Al2PAs (space group No. 156) / DFT (PBE) / formation energy: -0.5 eV per atom
indium aluminum arsenide (In2AlAs3) (space group No. 36) / PET-MAD-S 1.6 (machine-learned potential) / formation energy: -0.4 eV per atom
AlInGa2Sb4 (space group Pm) / PET-MAD-S 1.6 (machine-learned potential) / formation energy: -0.2 eV per atom
indium gallium antimonide (InGa4Sb5) (space group No. 8) / MACE-MPA-0 (machine-learned potential) / formation energy: -0.1 eV per atom
calcium copper phosphide (CaCuP) (space group No. 194) / DFT (PBEsol) / formation energy: -0.9 eV per atom
GaInSeTe (space group No. 8) / r2SCAN+D3(BJ) (remark: doubtful: it includes the strain energy of another functional's geometry) / formation energy: -0.4 eV per atom
lithium iron germanide (LiFe6Ge4) (space group No. 166) / PET-OMat-S (machine-learned potential) / formation energy: -0.2 eV per atom
intermetallic AuMg3 (space group No. 194) / r2SCAN meta-GGA / formation energy: -0.4 eV per atom
Ba2Sn2HfZr3O12 (space group Cm) / DFT (PBEsol) / formation energy: -3.0 eV per atom
AlGa2SbAs2 (space group No. 8) / PET-OMAD-S (machine-learned potential) / formation energy: -0.3 eV per atom
Sn2ZrSeS5, 2D sheet / DFT (PBEsol) / formation energy: -0.7 eV per atom
intermetallic MnFe2Pt2Ni7 (space group No. 25) / DFT (PBE) / formation energy: -0.2 eV per atom
SiC (space group No. 187) / rev-vdW-DF2 / formation energy: 0.2 eV per atom; vs measured: SiC (β, cubic, F-43m): formation enthalpy -65.3 kJ/mol (298 K)
barium strontium zirconium oxide (BaSrZr2O6) (space group No. 65) / DFT-LDA (remark: doubtful: it includes the strain energy of another functional's geometry) / formation energy: -3.7 eV per atom
Zr2Hf2Se5S3, 2D sheet / PET-OMAD-S (machine-learned potential) / formation energy: -1.4 eV per atom
ZrMoN2 (space group P-6m2) / DFT (PBEsol) / formation energy: -1.1 eV per atom
beryllium magnesium oxide (Be2Mg3O5) (space group No. 44) / LAK (remark: doubtful: it includes the strain energy of another functional's geometry) / formation energy: -2.8 eV per atom
scandium indium gallium nitride (Sc2InGaN4) (space group No. 11) / r2SCAN meta-GGA (remark: doubtful: it includes the strain energy of another functional's geometry) / formation energy: -1.1 eV per atom
CdInGaS4 (space group Ama2) / r2SCAN+D3(BJ) (remark: doubtful: it includes the strain energy of another functional's geometry) / formation energy: -0.9 eV per atom
GaAlAsSb (space group P3m1) / rSCAN (remark: doubtful: it includes the strain energy of another functional's geometry) / formation energy: -0.3 eV per atom
lithium niobium oxide (LiNbO3) (space group No. 15) / r2SCAN+D3(BJ)-ATM (remark: doubtful: it includes the strain energy of another functional's geometry) / formation energy: -2.8 eV per atom; vs measured: LiNbO3 (rhombohedral, R3c): formation enthalpy -1342 kJ/mol (powder, 298 K, oxide melt solution calorimetry with thermochemical cycle)
Ge2Sc2Se5 (space group No. 164), 2D sheet, 1 monolayer / DFT-LDA (remark: doubtful: it includes the strain energy of another functional's geometry) / formation energy: -1.1 eV per atom
barium strontium zirconium oxide (Ba3SrZr4O12) (space group No. 229) / r2SCAN meta-GGA (remark: doubtful: it includes the strain energy of another functional's geometry) / formation energy: -3.6 eV per atom
gallium aluminum arsenide (Ga2AlAs3) (space group No. 44) / DFT (PBE) (remark: doubtful: it includes the strain energy of another functional's geometry) / formation energy: -0.4 eV per atom